Experiment gives HfB2 (P6/mmm) a volume of 9.90 Å³/atom (diffraction).
Task: estimate the DFT-HSE06 result for AlB2-type HfB2 (P6/mmm).
Answer: mean atomic volume 9.9 Å³/atom